{"compound": "aluminium tribromide", "space_group": "P21/c, #14", "method": "MS2", "remark": "it relaxed far from the starting structure", "unit-cell edge length a [Å]": 7.468, "cell parameter along the b axis [Å]": 10.219, "unit-cell edge length c [Å]": 8.735, "unit cell parameter beta [°]": 94.51}
{"compound": "CrCl2", "space_group": "Pnnm", "measured": "a = 6.621, b = 5.957, c = 3.48 Å (diffraction, on the paper's own axes)", "method": "r²SCAN+D3", "remark": "D3 may have made this false", "unit-cell edge length a [Å]": 5.888, "cell parameter along the b axis [Å]": 6.557, "unit-cell edge length c [Å]": 3.437}
{"compound": "Ga2S5Sn2", "space_group": "Pna21, #33", "measured": "a = 12.41, b = 6.22, c = 10.88 Å (diffraction, on the paper's own axes)", "method": "vdW-DF2", "unit-cell edge length a [Å]": 13.117, "cell parameter along the b axis [Å]": 6.551, "unit-cell edge length c [Å]": 11.328}
{"compound": "tetragonal triuranium silicide", "measured": "a = 6.029, c = 8.697 Å (U3Si type, body-centered tetragonal)", "method": "PBE", "unit-cell edge length a [Å]": 6.006, "unit-cell edge length c [Å]": 8.530}
{"compound": "tetragonal zirconium trialuminide", "measured": "a = 3.998, c = 17.28 Å (diffraction)", "method": "rev-vdW-DF2", "unit-cell edge length a [Å]": 4.004, "unit-cell edge length c [Å]": 17.284}
{"compound": "C14 zirconium dialuminide", "space_group": "P63/mmc, #194", "measured": "a = 5.282, c = 8.748 Å (Zn2Mg type)", "method": "LAK", "unit-cell edge length a [Å]": 5.312, "unit-cell edge length c [Å]": 8.792}
{"compound": "manganese(II) aluminate spinel", "space_group": "Fd-3m, #227", "measured": "a = 8.242 Å (partially inverse spinel)", "method": "LDA", "unit-cell edge length a [Å]": 8.093}
{"compound": "chalcopyrite copper aluminum selenide", "measured": "a = 5.604, c = 10.977 Å (chalcopyrite)", "method": "HSEsol", "unit-cell edge length a [Å]": 5.569, "unit-cell edge length c [Å]": 10.968}
{"compound": "scheelite lithium yttrium tetrafluoride", "measured": "a = 5.175, c = 10.74 Å (scheelite type)", "method": "r2SCAN", "unit-cell edge length a [Å]": 5.158, "unit-cell edge length c [Å]": 10.728}
{"compound": "CsS2Sb", "space_group": "P21/c, #14", "measured": "a = 7.715, c = 7.059 Å (structure determination, on the paper's own axes)", "method": "HSE06", "unit-cell edge length a [Å]": 7.946, "cell parameter along the b axis [Å]": 9.987, "unit-cell edge length c [Å]": 7.070, "unit cell parameter beta [°]": 101.04}
{"compound": "half-Heusler LuPtBi", "space_group": "F-43m", "measured": "a = 6.578 Å (single crystal, X-ray diffraction)", "method": "LAK", "unit-cell edge length a [Å]": 6.734}
{"compound": "B20 cobalt monosilicide", "space_group": "P213, #198", "measured": "a = 4.447 Å (FeSi type (B20), X-ray diffraction)", "method": "HSE06+D3", "unit-cell edge length a [Å]": 4.383}